First-principles data

Crystal & Symmetry & System & Method & Remark & Result \\
\hline
TaW3B4 & Pmm2 & (110) surface & r2SCAN meta-GGA & - & surface formation energy 2.62 J/m^2 \\
Mg3ZnSe4 & P-43m & - & G0W0 from r²SCAN (with r²SCAN's spin-orbit coupling added) & - & calculated direct QP gap (G₀W₀+SOC) 3.92 eV; calculated E_g,dir − E_g (G0W0+SOC) 0.00 eV \\
AlGeTe3 & P-31m, No. 162 & - & r²SCAN+D4 & - & bulk modulus K 27 GPa \\
Ti3B2 & P4/mbm & - & r2SCAN meta-GGA & - & maximum atomic magnetic moment μ_max 0.87 μ_B; μ_0M 0.00 T; absolute DOS spin polarization at E_F 0.00 %; energy gain of the FM state over the most stable alternative spin configuration -9 meV per magnetic atom \\
TiIrZn & P63/mmc & - & r2SCAN meta-GGA & - & heat of formation -0.53 eV atom⁻¹ \\
Ho5Ir3 & P63/mcm, No. 193 & (10-10) slab & RPA, on RPBE's structures & - & adsorption energy of CO in the random phase approximation -2.19 eV \\
BaTe4O9 & C2/c, No. 15 & - & an estimate of Ce³⁺'s light (PBEsol ΔSCF and a learned potential's force constants) & - & predicted Stokes shift ΔS of the Ce³⁺ activator 0.70 eV; est. emission FWHM per band (Ce³⁺ doublet, 300 K) 346 meV \\
BiInS3 & P21/m & - & the study of doping limits (r²SCAN+rVV10, against HSE06's band edges) & - & n-type Fermi-level limit below E_C 0.23 eV; E_F − E_V at the p-type doping limit 0.63 eV; larger of the doping-limit offsets E_C − E_lim(n) and E_lim(p) − E_V 0.63 eV \\
Ag2SnTe2S & Cc, No. 9 & (130) slab & r2SCAN meta-GGA & - & surface formation energy 0.30 J/m^2 \\
LaGaGe2O7 & P21/c & - & r2SCAN meta-GGA & - & G 58 GPa; Young's modulus E 153 GPa \\
LiTc3As2 & C2/m, No. 12 & - & r2SCAN meta-GGA & - & V/N 16.2 Å^3/atom \\
Na2In2GeSe6 & Cc, No. 9 & (201) slab & r²SCAN+rVV10 & perhaps lowered by a distortion & surface formation energy 0.43 J/m^2 \\
Mn6AlSi & P4/mmm, No. 123 & (113) slab & r2SCAN meta-GGA & - & surface formation energy 1.99 J/m^2 \\
Fe2S3 & Cc, No. 9 & - & r²SCAN+rVV10 & - & heat of formation -0.45 eV atom⁻¹ \\
YTa3N6 & Ia-3, No. 206 & - & DFT (PBEsol) & - & bulk modulus K 228 GPa \\
SmNiZn2 & Cmcm, No. 63 & (010) slab & RPBE & - & RPBE adsorption energy of N -0.62 eV \\
ZrIrSi & Pnma, No. 62 & (201) slab & r2SCAN meta-GGA & - & workfunction 4.02 eV \\
La8Ge5Se & I-4, No. 82 & - & r2SCAN meta-GGA & the magnetic order is undecided & maximum atomic magnetic moment μ_max 0.09 μ_B; μ_0M 0.05 T; absolute DOS spin polarization at E_F 37 %; energy gain of the FM state over the most stable alternative spin configuration 2 meV per magnetic atom \\
Te2SeO7 & Pmn21, No. 31 & - & r²SCAN+rVV10 & - & self-trapped hole level depth 1.50 eV; hole self-trapping energy 0.43 eV \\
Y8Pd7AgBi8 & F-43m, No. 216 & (210) slab & r2SCAN meta-GGA & - & surface formation energy 1.05 J/m^2 \\
Sm5Tl2 & C2/c & - & r2SCAN meta-GGA & - & volumetric mass density 9.08 g/cm³; density of states at the Fermi energy 0.99 per eV per atom \\
Pb2SiS6 & Ibam, No. 72 & - & r²SCAN+rVV10 & - & total magnetic moment per atom 0.00 μ_B/atom \\
LuMoO4 & C2/c, No. 15 & - & r2SCAN meta-GGA & - & surface oxygen vacancy formation energy 5.09 eV \\
Ba3Ga4O9 & P-1, No. 2 & - & HSE06 hybrid DFT & - & calculated smallest direct band-gap energy E_g,dir 4.76 eV; volumetric mass density 5.15 g/cm³; E_hull (compound itself excluded from the hull) -30 meV atom⁻¹ \\